Simulation summary

CsRbLi4As2 (space group Pmm2, No. 25)
functional: PBEsol+D3(BJ)
average volume per atom: 23.7 Å³ per atom

chalcopyrite cadmium germanium diphosphide
functional: PET-OMat-S (machine-learned potential)
average volume per atom: 23.1 Å³ per atom
expt.: volume = 22.15 Å³/atom (diffraction)

Hf3N (space group R-3c, No. 167)
functional: DFT-PBEsol
average volume per atom: 16.9 Å³ per atom

Cu3Te2 (space group P-3m1, No. 164)
functional: DFT-r2SCAN
average volume per atom: 19.5 Å³ per atom

Ti3C2N (space group Immm)
functional: DFT-PBEsol
remark: doubtful: it relaxed to a cell whose proportions differ from the given one's by over 8%
average volume per atom: 9.7 Å³ per atom

Y2O2Se (space group P-3m1)
functional: DFT-r2SCAN
average volume per atom: 17.3 Å³ per atom

TaV2W3C3 (space group P3m1, No. 156)
functional: DFT-r2SCAN
average volume per atom: 12.1 Å³ per atom

SmYO2Br2 (space group Imma, No. 74), +1% biaxial strain in the (001) plane
functional: rVV10
average volume per atom: 20.8 Å³ per atom

Y3SeS2 (space group P-3m1, No. 164)
functional: HISS
average volume per atom: 21.7 Å³ per atom

Ga4AlBN6 (space group R3, No. 146)
functional: MACE-MPA-0 (machine-learned potential)
average volume per atom: 10.3 Å³ per atom

HfTeSe (space group C2/m, No. 12)
functional: rev-vdW-DF2
average volume per atom: 27.6 Å³ per atom

Ti4NiAg (space group Cmmm)
functional: DFT-PBEsol
average volume per atom: 15.4 Å³ per atom

K2MnCl4Br2 (space group I4/mmm), +1.2% biaxial strain in the (001) plane
functional: DFT-PBEsol
average volume per atom: 26.4 Å³ per atom

YPtGe (space group P63mc, No. 186)
functional: DFT-r2SCAN
remark: doubtful
average volume per atom: 19.9 Å³ per atom

HfPtS3Se (space group Cm, No. 8)
functional: optB88-vdW
average volume per atom: 22.2 Å³ per atom

TaWPt6 (space group P-6m2, No. 187)
functional: vdW-DF
average volume per atom: 16.3 Å³ per atom

HgCd4STe4 (space group R3m, No. 160)
functional: DFT-PBEsol
average volume per atom: 32.2 Å³ per atom

Li2MgZnN2 (space group R3m, No. 160)
functional: r²SCAN+D4
average volume per atom: 9.8 Å³ per atom

Sc3Pd2Mg3Si (space group P-62m, No. 189)
functional: DFT-r2SCAN
average volume per atom: 19.2 Å³ per atom

Ta2SiGe3 (space group C2, No. 5)
functional: MACE-MPA-0 (machine-learned potential)
average volume per atom: 15.8 Å³ per atom

TaNb2Mo3 (space group Amm2)
functional: r²SCAN+SOC
average volume per atom: 16.7 Å³ per atom

MgSnBr6 (space group R-3), -1.5% biaxial strain in the (0001) plane
functional: SevenNet-0 (machine-learned potential)
average volume per atom: 30.2 Å³ per atom

3R-copper aluminum dioxide
functional: DFT-PBEsol
average volume per atom: 9.9 Å³ per atom
expt.: volume = 10.04 Å³/atom (diffraction)

SnGe8Si3 (space group Pmm2, No. 25)
functional: GFN1-xTB (tight binding)
average volume per atom: 24.2 Å³ per atom

ZnScGaSe3Te (space group P1, No. 1)
functional: DFT (LDA)
average volume per atom: 26.0 Å³ per atom

CaAgF4 (space group I4/mcm)
functional: DFT-HSE06
average volume per atom: 14.0 Å³ per atom

La2PTe (space group P4/mmm, No. 123)
functional: MS0
average volume per atom: 30.6 Å³ per atom

La2AuZnAg2 (space group Cm, No. 8)
functional: DFT-r2SCAN
average volume per atom: 24.0 Å³ per atom

Zr2P2TeSe (space group Imm2, No. 44)
functional: BEEF-vdW
average volume per atom: 20.7 Å³ per atom

Cu3Si2 (space group R-3m, No. 166)
functional: r²SCAN+SOC
average volume per atom: 12.2 Å³ per atom

ScZrV2Sb2 (space group I4mm, No. 107)
functional: DFT-r2SCAN
average volume per atom: 19.4 Å³ per atom

YScZn2 (space group P4/mmm, No. 123)
functional: PET-MAD-S 1.6 (machine-learned potential)
average volume per atom: 20.6 Å³ per atom